GGA-PBEsol predicts that Ba4N2HCl (space group R-3m) has a directionally averaged hole effective mass (harmonic mean) of 1.346 mₑ. HSE gives Mg3Zn3S4Se2 (space group P3m1) an effective mass of electrons of 0.21 mₑ. r²SCAN predicts that ZrNiGe (space group Pnma) (+1% uniaxial strain along [100]) has a mean density of states in a window of roughly ±0.4 eV centred on E_F of 0.424 states/eV per atom, an E_strain of 0.989 meV per atom and a σ (uniaxial, tension positive) of 2.112 GPa. r2SCAN+D3(BJ) gives PtSSe (space group P3m1) (+1% [11-20] uniaxial strain) a ⟨ε_⊥⟩ of -0.512 %. HSE predicts that K3Li2Nb5O15 (space group P4/mbm) (+1.5% biaxial strain in the (110) plane) has a lattice constant a of 12.66 Å, a unit cell dimension c of 4.022 Å, a crystallographic density D_x of 4.304 g/cm3, a ⟨d_NN⟩ of 2.089 Å, a shortest bond length from Li to its first coordination sphere of 2.087 Å and a distance from lithium to the furthest atom in its first coordination sphere of 2.265 Å. Measurements on unstrained K3Li2Nb5O15 (tungsten bronze, P4bm) find a density of 4.3 g/cm³ (single crystal). PET-OMat-S (machine-learned potential) gives La3Ru2Si3 (space group C2/m) (remark: without LO-TO splitting) an ω_max(Γ) of 418 1/cm. GGA-PBEsol gives Zr4BN3 (space group Pm-3m) (at 4 GPa) a mean density of states in a window of roughly ±0.2 eV centred on E_F of 0.309 states/eV per atom. optB86b-vdW gives ordered Ta0.5Nb0.5S2 (space group R3m) a mean density of states in a window of roughly ±0.2 eV centred on E_F of 0.634 states/eV per atom. PET-OMat-S (machine-learned potential) gives Tl2SCl4Br2 (space group I4/mmm) a heat of formation of -0.67 eV atom⁻¹. HSE gives GaAlO3 (space group P2/m) a calculated direct band gap of 4.173 eV. When GaAlO3 (alloy, R-3c) is measured, the band gap is 6.45 eV (film, XPS energy-loss onset). DFT-LDA predicts that V3GaC2 (space group P63/mmc) has a mean density of states in a window of roughly ±0.4 eV centred on E_F of 0.552 states/eV per atom. r2SCAN+rVV10 predicts that fcc krypton has a cell volume per atom of 43.4 Å³ per atom. r²SCAN gives Mn3N (space group P6322) (-0.8% equibiaxial strain in (10-10)) (remark: doubtful: the average over energy may be far from the value at the Fermi level itself, and can even change the other way) a mean density of states in a window of roughly ±0.2 eV centred on E_F of 0.362 states/eV per atom and a degree of spin polarisation around E_F of 11.79 %. GGA-PBEsol gives Hg3Zn3Se4Te2 (space group P3m1) a cell volume per atom of 27.4 Å³ per atom. HSE gives W3Au (space group Pm-3n) a cell volume per atom of 15.9 Å³ per atom. r²SCAN gives SrPdBr6 (space group R-3) (+2% [1-100] uniaxial strain) an E_strain of 0.579 meV per atom and a σ (uniaxial, tension positive) of 0.314 GPa.